{"formula": "Au₃SbS₃", "sg": "R3c, no. 161", "xc": "PET-OMat-S+D3(BJ) (machine-learned potential)", "lowest zone-center optical phonon frequency (negative if imaginary) [cm⁻¹]": 36.36}
{"formula": "Mo2CoNiP2", "sg": "P-62m", "case": "-1% biaxial strain in the (0001) plane", "xc": "MACE-MPA-0 (machine-learned potential)", "average volume per atom [A^3/atom]": 12}
{"formula": "ScAuTi₂O₆", "sg": "I-42m, no. 121", "xc": "mBJ", "remark": "doubtful", "conduction-band effective mass [m0]": 1.88}
{"formula": "Sb₂O₂ClBr", "case": "ultrathin sheet, +4.8% uniaxial strain in its plane, at right angles to a shortest lattice vector", "xc": "HSE06@PBE", "calculated E_g^dir [eV]": 2.753}
{"formula": "Li₂AgP", "sg": "P6₃/mmc, no. 194", "case": "at 3 GPa", "xc": "revPBE", "density of electronic states g(E) within roughly 0.2 eV on either side of the Fermi level [states/eV per atom]": 0.066}
{"formula": "Ga3AlSb4", "sg": "Amm2", "case": "+2% uniaxial strain along [010], other dimensions held", "xc": "GGA-PBE", "E(ε) − E(0) [meV atom⁻¹]": 3.034, "σ_uniaxial (tensile > 0) [GPa]": 1.673}
{"formula": "Sn2CGe", "sg": "P63mc", "case": "+2% biaxial strain in the (0001) plane, other dimensions held", "xc": "optB86b-vdW", "density of electronic states g(E) within roughly 0.2 eV on either side of the Fermi level [states/eV per atom]": 0.190}
{"formula": "SnSi4", "sg": "Cm", "case": "-1% biaxial strain in the (010) plane", "xc": "GLLB-SC", "remark": "doubtful: the k-points may have missed a band edge, or a crossing of bands", "conduction-band effective mass [m0]": 0.31}
{"formula": "IrPtGeSi", "sg": "Pmn2₁, no. 31", "xc": "r2SCAN meta-GGA", "lattice parameter a [Å]": 3.608, "lattice constant b [Å]": 5.512, "cell parameter along the c axis [Å]": 6.137, "D_calc [g/cm^3]": 13.28, "mean nearest-neighbour (NN) spacing [Å]": 2.436}
{"formula": "ScSbSe2Te", "case": "sheet", "xc": "GLLB-SC", "m_h* (harmonic average over directions) [m0]": 0.451}
{"formula": "ferruccite (NaBF4)", "sg": "Cmcm", "case": "-1% biaxial strain in the (001) plane", "xc": "GGA-PBE", "distance from B to its farthest first-shell neighbor [Å]": 1.418, "out-of-plane strain normal to (001) [%]": 0.327}
{"formula": "rocksalt CdTe", "case": "+1% biaxial strain in the (001) plane, other dimensions held", "measured": "unstrained CdTe (phase not stated): band gap = 1.44 eV (298 K, one of two phases listed, phase not identified)", "xc": "GGA-PBEsol", "calculated energy band gap [eV]": 0.0}
{"formula": "Al₃B₃N₅As", "sg": "Amm2, no. 38", "xc": "DFT-LDA", "calculated E_g^dir [eV]": 1.133}
{"formula": "WO3", "sg": "Pm-3m", "xc": "CHGNet 0.3.0 (machine-learned potential)", "lowest zone-center optical phonon frequency (negative if imaginary) [cm⁻¹]": -157.7}
{"formula": "HCdOCl", "sg": "P6₃mc, no. 186", "xc": "GGA-PBE", "remark": "without LO-TO splitting", "highest Γ-point phonon frequency [cm⁻¹]": 3647}
{"formula": "PbSiO₃", "sg": "Pm-3m, no. 221", "case": "+1.6% biaxial strain in the (111) plane", "xc": "HSE06@PBE", "calculated energy band gap [eV]": 2.2}
{"formula": "TaTi2VO8", "sg": "Pmmm", "xc": "r2SCAN meta-GGA", "formation energy from the elements [eV per atom]": -3.1}
{"formula": "K₂TaSbO₆", "sg": "Fm-3m, no. 225", "xc": "GGA-PBE", "B_0 [GPa]": 154}
{"formula": "Ni₃Co₃Al₂", "sg": "P-6m2, no. 187", "xc": "DFT-LDA", "density of electronic states g(E) within roughly 0.2 eV on either side of the Fermi level [states/eV per atom]": 1.354, "near-E_F spin polarization [%]": -61.37, "largest on-site spin moment [μB]": 1.020}
{"formula": "In₄Ga₂P₅As", "sg": "Pm, no. 6", "case": "+1% biaxial strain in the (100) plane", "xc": "GGA-PBE", "distance from In to its farthest first-shell neighbor [Å]": 2.683, "out-of-plane strain normal to (100) [%]": -0.990}
{"formula": "Ga₂AlN₃", "sg": "Cm, no. 8", "measured": "Ga2AlN3 (alloy, P63mc): band gap = 4.09 eV (film, photoluminescence peak)", "xc": "HSE06@PBE", "calculated energy band gap [eV]": 3.7}
{"formula": "ZrMoN₂", "sg": "R-3m, no. 166", "case": "-1.5% biaxial strain in the (10-10) plane", "xc": "GGA-PBE", "out-of-plane strain normal to (10-10) [%]": 1.846}
{"formula": "face-centered cubic Ni", "measured": "ordered moment = 0.6 μB (for Ni, reduced to saturation at 0 K)", "xc": "GGA-PBE", "electronic DOS g(E_F) [states/eV per atom]": 1.721, "mean Fermi velocity ⟨v_F⟩ [10⁵ m/s]": 2.914, "near-E_F spin polarization [%]": -79.48, "largest on-site spin moment [μB]": 0.687}
{"formula": "MnRuAs", "sg": "P-62m, no. 189", "xc": "GGA-PBE", "density of electronic states g(E) within roughly 0.2 eV on either side of the Fermi level [states/eV per atom]": 0.447, "near-E_F spin polarization [%]": -38.23, "largest on-site spin moment [μB]": 3.586}